We ran PBEsol on Co9B2CSn3 (P-3m1) and found that its enthalpy of formation is -0.16 eV per atom.
We ran optB88-vdW on Bi_{S} in orthorhombic AgCNS (1 in 8) and found that its calculated widest gap in the density of states around EF is 1.599 eV and its calculated energy separation between the highest filled and lowest empty states is 0.000 eV. Experimentally, AgCNS (C2/c) has a band gap of 3.4 eV (powder, nanostructure, diffuse reflectance).
We ran PBEsol on V_{N}^{0} (next to 2 Hf and 3 Zr) in Hf4Zr3N8 (C2/m) (30-atom cell) and found that its mean density of states in a window of roughly ±0.4 eV centred on EF is 0.236 states/eV per atom.
We ran r²SCAN on HfPdSi (P21/m) and found that its mean density of states in a window of roughly ±0.4 eV centred on EF is 0.282 states/eV per atom.
When a (110) film of MgRu2Al3 (about 9 Å thick (on the ordered crystal's own axes), with Ga for the outermost Al) is calculated with HSE06, the mean density of states in a window of roughly ±0.2 eV centred on EF is 0.260 states/eV per atom.
When the (001) surface plane of ZrMoSi (Pnma) (16.3 Å film) is calculated with optB88-vdW, the vacuum work function is 4.35 eV.
When W_{Mo} in A15 Mo3Ge (Pm-3n) (1 in 24) is calculated with r2SCAN+SOC, the mean density of states in a window of roughly ±0.4 eV centred on EF is 0.481 states/eV per atom.
We ran r2SCAN+SOC on Al_{Sn} (site 1 of 2) in CaRu4Sn6 (I-42m) (1 in 18) and found that its mean density of states in a window of roughly ±0.4 eV centred on EF is 0.704 states/eV per atom.
When Pt_{Ge} in CaIrO3-type magnesium metagermanate (1 in 6) is calculated with vdW-DF-cx (remark: doubtful: it includes the strain energy of another functional's geometry), the substitutional energy is 3.55 eV.
We ran LDA on Pd2Au8Ag (C2/m) and found that its mean density of states in a window of roughly ±0.4 eV centred on EF is 0.323 states/eV per atom.
We ran PET-OMAD-S (machine-learned potential) on V_{Al}^{0} in HfPtAl (P31m) (27-atom cell, from the pure elements) and found that its E_form is 2.25 eV.
We ran SG4 on the (0001) surface of Pt2Au (P-3m1) (20.9 Å film) and found that its surface energy σ is 1.71 J/m².
We ran r²SCAN on Cl_{F} (site 1 of 5) in NaHf2VF11 (C2/m) (1 in 22) and found that its lattice constant a is 9.257 angstrom, its b-axis lattice constant is 6.704 angstrom, its lattice constant c is 7.896 angstrom, its average distance from the dopant site to its 2 nearest neighbors is 2.563 angstrom and its relative change in volume per atom is 0.492 %.
We ran LDA on Ni_{Nb}^{0} in NbNi2Al (P63/mmc) (32-atom cell) and found that its mean density of states in a window of roughly ±0.4 eV centred on EF is 0.648 states/eV per atom.
When TaNbPd12Zn2 (I4/mmm) is calculated with HSE06, the mean density of states in a window of roughly ±0.4 eV centred on EF is 0.247 states/eV per atom, the Voigt–Reuss–Hill shear modulus is 83.74 GPa, the Young's modulus (Voigt–Reuss–Hill average) is 217.7 GPa, the mixing enthalpy with respect to P4/mmm TaPd6Zn and P4/mmm NbPd6Zn is 0.002 meV atom⁻¹, the νH is 0.300 and the aggregate compressional wave velocity VP is 5.004 km/s.
We ran PET-MAD-S 1.6 (machine-learned potential) on the (001) surface plane of Au3Cu2 (C2/m) (13.4 Å film) and found that its surface energy σ is 1.17 J/m². In the lab, Cu0.4Au0.6 (alloy) shows a mean surface energy of 0.91 J/m² (1123 K).
When Cs_{Ba} (8-fold site) in Ba3Mn2S6 (Fmmm) (1 in 9) is calculated with PBEsol, the lattice constant a is 6.509 angstrom, the b-axis lattice constant is 6.499 angstrom, the lattice constant c is 25.36 angstrom, the average distance from the dopant site to its 8 nearest neighbors is 3.297 angstrom and the relative change in volume per atom is 1.126 %.
We ran HSE06 on Sn_{Al} (site 2 of 2) in D022 niobium trialuminide (1 in 27) and found that its mean density of states in a window of roughly ±0.4 eV centred on EF is 0.101 states/eV per atom.
When the (101) surface plane of Sr2Pd (I4/mcm) (10.1 Å film) is calculated with r²SCAN, the surface energy σ is 0.49 J/m².
When W3Cr (Fm-3m) is calculated with PBEsol, the lowest zone-center optical phonon frequency (negative if imaginary) is 175.7 cm-1.
We ran MS-B86bl on the (110) surface of MgPtPdGe (F-43m) (8.8 Å film) and found that its vacuum work function is 4.17 eV.
When Ca2Ni3As4 (P4mm) is calculated with r2SCAN+SOC, the mean density of states in a window of roughly ±0.4 eV centred on EF is 0.521 states/eV per atom.
We ran PBEsol+DMFT on Sn_{Mg} (site 1 of 2) in Mg2ZrFeRh4 (P4/mmm) (1 in 8) and found that its largest screened d-shell local moment in the paramagnetic phase is 2.989 μB and its instantaneous d-shell moment (maximum over sites) is 3.107 μB.
When Sb_{Sn} in RhSn2 (Fm-3m) (1 in 16) is calculated with r²SCAN, the mean density of states in a window of roughly ±0.4 eV centred on EF is 0.342 states/eV per atom.
We ran HSE06 on Sb substituting for Bi in Sr4PBiO (I4mm) (1 in 5) (remark: doubtful: it includes the strain energy of another functional's geometry) and found that its substitutional energy is -0.33 eV.
When the (001) surface of TaV2Si6 (C222) (6.4 Å film) is calculated with LDA, the vacuum work function is 4.31 eV.
When a neutral As-on-Ga antisite (site 4 of 4) in InGa4NAs4 (Cm) (30-atom cell, from the pure elements) is calculated with r²SCAN (remark: doubtful), the E_form is 2.60 eV.
We ran optB88-vdW on the (100) surface plane of SrMgZnGa2 (I-4m2) (8.7 Å film) and found that its calculated VBM–CBM gap is 0.00 eV.
We ran HSE06 on the (010) surface plane of Hf3Mo2Pd (Cmmm) (20.6 Å film) and found that its calculated VBM–CBM gap is 0.00 eV.
We ran PBEsol on Y_{Ce} in CeFe2P2 (I4/mmm) (1 in 5) and found that its substitutional energy is -0.28 eV.
When a neutral Ni-on-Cu antisite in Ru2NiCuAl2 (P4mm) (24-atom cell, from the pure elements) is calculated with PET-OMat-S (machine-learned potential), the E_form is -0.08 eV.
We ran r²SCAN on Hf2Au8Zn (Immm) and found that its cell volume per atom is 18.0 A^3/atom.